DFT results

[LDA] Pd3In (Pm-3m), (111) surface, 6.8 Å film: mean distance to the nearest neighbour = 2.745 Å, distance between the film's outermost nuclei = 4.628 Å, shortest distance between two atoms = 2.736 Å
[PBE+D4] δ-GaSe (P63mc), sheet, 2 layers: ionization potential = 5.44 eV [expt.: GaSe (P-6m2): ionisation energy 5.4 eV (ultraviolet photoemission in ultrahigh vacuum)]
[GGA-PBEsol] ordered SrZr₀.₅Ti₀.₅O₃ (I4/m): calculated smallest direct gap = 2.696 eV
[GGA-PBEsol] Nb₂Ta₂C₃ (R3m), neutral tantalum self-interstitial, 28-atom supercell, referenced to the pure elements: defect formation energy = 8.45 eV
[PET-OMat-S (machine-learned potential)] HfZrSe4 (I-4m2), (100) surface, 10.5 Å film: surface energy = 0.16 J/m²
[r2SCAN0] wurtzite cadmium oxide, silver substituting for cadmium, 12.5% Ag-doped, under -1% (0001) epitaxial strain (remark: doubtful: the step to a band edge, which was taken from another method's bands, may not hold here): calculated gap between filled and empty levels = 0.000 eV
[PET-MAD-S 1.6 (machine-learned potential)] NiCoSi₄ (P4/mmm), (101) facet, 9.2 Å thick film: surface energy = 1.47 J/m²
[r²SCAN] ordered GaP₀.₅Sb₀.₅ (Pm): energy of formation = -0.32 eV per atom